Simulation summary

| Formula | Symmetry | System | Theory | Remark | Atomic volume [Å3/atom] | measured |
|---|---|---|---|---|---|---|
| Ti3TaNb4Ru8 | P4mm | at 4 GPa | PET-OMat-S (machine-learned potential) | - | 15 | - |
| TiTaO₄ | Cmmm | pressure: 2.5 GPa | SevenNet-l3i5 (machine-learned potential) | - | 11 | - |
| Al₃GaN₄ | Pm3̄m | pressure: 8 GPa | revPBE | - | 9 | - |
| Ta₃Nb₃CN₂ | P3m1 | -1.5% biaxial strain parallel to (0001) | GGA-PBEsol | - | 13 | - |
| ScZr₂C₃ | I4/mmm | +4.5% biaxial strain parallel to (110) | LDA | - | 13 | - |
| AlGe2TaO6 | Fm-3m | - | SevenNet-l3i5 (machine-learned potential) | - | 11 | - |
| Ni2InSb | Pmn21 | -4.5% uniaxial strain along [001] | CHGNet 0.3.0 (machine-learned potential) | - | 17 | - |
| HfZr2O6 | C2 | -1.2% uniaxial strain along [100] | GGA-PBE | - | 25 | - |
| PbTiO₂Te | P4/mmm | - | LDA | - | 18 | - |
| NbO₂ | C2/m | - | PET-OMAD-S (machine-learned potential) | doubtful: it relaxed to a cell whose proportions differ from the given one's by over 8% | 13 | NbO2 (I41/a): volume = 11.59 Å³/atom (diffraction) |
| Li₃Bi | P6₃/mmc | - | vdW-DF2 | - | 22 | - |
| In₂AlGaN₄ | Cm | - | MS2 | doubtful: the cell isn't fully relaxed | 13 | - |